Computed values

With vdW-DF-cx, we obtain for SnCoF$_6$ in I4/m, tetragonal (AFM, alternating (101) planes) a net spin moment of 0.00 Bohr magnetons per atom.
Calculations on PbAu$_2$Ag in Cmc2$_1$, orthorhombic with GGA-PBEsol yield a lattice parameter a of 3.316 Å, a cell parameter along the b axis of 10.90 Å, a unit cell dimension c of 8.851 Å, a density ρ of 14.72 g/cm³, a nearest-neighbor distance averaged over all atoms of 2.833 Å and a minimum distance from Ag to its nearest neighbors of 2.813 Å.
With HSEsol, we obtain for AlNiTa$_6$ in Pm$\bar{3}$, cubic an electronic DOS in a window of about ±0.2 eV centered on the Fermi energy of 1.040 states/eV per atom, an arithmetic mean of the Voigt and Reuss shear moduli of 84.45 GPa, an E$_{Hill}$ of 223.3 GPa, a C$_{11}$ of 390.1 GPa, a C$_{12}$ of 119.0 GPa and a C$_{44}$ of 60.92 GPa.
When TlSbP2S6 (P21) is measured, the band gap is 2.34 eV (powder, diffuse reflectance). With LMBJ, we obtain for TlSbP2S6 in P21 a theoretical band gap E$_g$ of 2.77 eV.
With vdW-DF2, we obtain for HfW2S8 in P-3m1 a lowest zone-centre optic mode frequency (negative when imaginary) of -41.82 cm^-1.
With HSE06+BSE, we obtain for PbSrK$_2$Ge$_2$O$_7$ in P3, trigonal an exciton binding energy (lowest direct state) of 1.034 eV, an energy of the lowest optically active exciton of 3.950 eV, a lowest photon energy hν with α ≥ 10 μm⁻¹ of 3.827 eV, an optical reflectance for 589 nm light of 10.54 % and a 589 nm refractive index of 1.962.
Calculations on Ga$_2$CoIr$_2$FeZr$_2$ in P$\bar{4}$m2, tetragonal with GGA-PBEsol yield a theoretical band gap E$_g$ of 0.00 eV.
With r²SCAN+rVV10, we obtain for Fe3Co3Ni4 in P3m1 an electronic DOS in a window of about ±0.2 eV centered on the Fermi energy of 0.824 states/eV per atom, a spin polarization ratio near the Fermi energy of -67.86 % and a maximum spin magnetic moment on a single atom of 2.876 Bohr magnetons.
Calculations on Hg$_2$Zn$_2$Se$_3$S in Pm, monoclinic with HSE yield a lowest photon energy hν with α ≥ 10 μm⁻¹ of 2.679 eV, an optical reflectance for 589 nm light of 21.05 %, a 589 nm refractive index of 2.661, an absorption index k at 589 nm of 0.280, a 193 nm refractive index of 2.752 and an absorption index k at 193 nm of 1.717.
Calculations on Al3VO7 in R3m (on the lattice of Ga3VO7) with HSE yield a theoretical E$_g$ (direct) of 4.885 eV and a directional harmonic mean hole mass ⟨1/m$_h$*⟩⁻¹ of 2.170 mₑ.
Calculations on PdIrCa in Imma, orthorhombic with GGA-PBEsol yield a volume of 17.8 Å^3/atom.
With GGA-PBEsol, we obtain for InCr$_2$TaB$_4$ in Pmmm, orthorhombic a ΔH$_f$ of -0.41 eV/atom.
With vdW-DF-C09, we obtain for PdAu in Imma (remark: doubtful: it includes the strain energy of another functional's geometry) a ΔH$_f$ of -0.04 eV/atom.
Calculations on ZnIrH6 in R-3 with r²SCAN yield a ΔH$_f$ of 0.27 eV/atom.
With LDA, we obtain for AgTa$_2$O$_6$ in P$\bar{1}$, triclinic (remark: doubtful: it includes the strain energy of another functional's geometry) a ΔH$_f$ of -2.52 eV/atom.
With BEEF-vdW, we obtain for ScYCs$_2$Se$_4$ in P$\bar{3}$m1, trigonal a theoretical E$_g$ (direct) of 2.078 eV.
With r²SCAN+rVV10+SOC, we obtain for Pd6SbTe2 in I4mm a volume of 18.9 Å^3/atom.
With r²SCAN, we obtain for BiFe$_2$Sr$_2$PN in Cm, monoclinic (remark: doubtful: it includes the strain energy of another functional's geometry) a ΔH$_f$ of -0.61 eV/atom.
With HSE, we obtain for NpP in Pm$\bar{3}$m, cubic a theoretical band gap E$_g$ of 0.00 eV.
Calculations on AlGaN$_2$ in Cm, monoclinic with r²SCAN yield a theoretical E$_g$ (direct) of 3.477 eV.
With SG4, we obtain for ZnMg$_5$Ca$_8$ in Cmmm, orthorhombic (under 2 GPa) a theoretical band gap E$_g$ of 0.00 eV.
With LDA, we obtain for TcCsBr$_6$ in R$\bar{3}$m, rhombohedral (in the CsTcCl$_6$ lattice) an electronic DOS in a window of about ±0.2 eV centered on the Fermi energy of 0.677 states/eV per atom.
With r²SCAN, we obtain for SnAuCu in I4/mmm, tetragonal (uniaxial strain ∥ [100]: +1.2%) a unit cell dimension c of 12.72 Å, a density ρ of 11.55 g/cm³, a nearest-neighbor distance averaged over all atoms of 2.681 Å, a minimum distance from Au to its nearest neighbors of 2.643 Å, a distance from gold to the furthest atom in its first coordination sphere of 2.942 Å and a mean transverse normal strain of -0.380 %.
Calculations on Ba3WN3 in Cmcm with MACE-MPA-0 (machine-learned potential) yield a bulk modulus B$_0$ of 45 GPa.
Calculations on B20 CrGe in P2$_1$3, cubic (uniaxial strain ∥ [111]: +1.5%) with PBEsol+DMFT yield a theoretical band gap E$_g$ of 0.00 eV.
With vdW-DF2, we obtain for SrGeS3 in Pm-3m (remark: without LO-TO splitting) a maximum zone-center phonon frequency (no LO-TO splitting) of 199 cm^-1.
Calculations on GaInCdGeN$_4$ in I$\bar{4}$, tetragonal (uniaxial strain ∥ [100]: -1%) with HSE yield a volume of 13.1 Å^3/atom.
Calculations on NaCsBr$_2$ in P4/nmm, tetragonal ((001) biaxial strain, ε = +0.75%) with HSE yield a theoretical band gap E$_g$ of 5.07 eV.
Calculations on Pd6NiAg in P4/mmm with MACE-MPA-0 (machine-learned potential) yield a lowest zone-centre optic mode frequency (negative when imaginary) of 91.38 cm^-1.
With HSE, we obtain for NiCoTi$_2$Si$_2$ in R3m, rhombohedral ((0001) biaxial strain, ε = +3%) (remark: doubtful: the average over energy may be far from the value at the Fermi level itself, and can even change the other way) an electronic DOS in a window of about ±0.2 eV centered on the Fermi energy of 0.559 states/eV per atom.
With r²SCAN+D3(BJ), we obtain for C$_{16}$H$_{22}$Se$_8$ in P$\bar{1}$, triclinic (remark: doubtful) a mean high-frequency relative permittivity of 4.344 and a directionally averaged long-wavelength refractive index of 2.084.
With GGA-PBEsol, we obtain for ZnCoTi$_6$ in I4/mmm, tetragonal a ΔH$_f$ of -0.13 eV/atom.